Simulation summary

Within PET-OMat-S (machine-learned potential), HfPd6Zn (P4/mmm) is found to have a formation energy per atom of -0.63 eV per atom.
Zn₃N₂ (R-3c, No. 167) was studied in hybrid DFT (HSE06) (remark: doubtful: it includes the strain energy of another functional's geometry), where its formation energy per atom equals 0.13 eV per atom. In the lab, Zn3N2 (Ia-3) shows a formation enthalpy of -23 kJ/mol (298 K, Kubaschewski thermochemical tables).
Within DFT (PBEsol), Ba₂SeH₂ (P-3m1, No. 164) is found to have a formation energy per atom of -1.13 eV per atom.
Ga₂ZnSTe₂Se (P1, No. 1) was studied in DFT (PBEsol), where its formation energy per atom equals -0.48 eV per atom.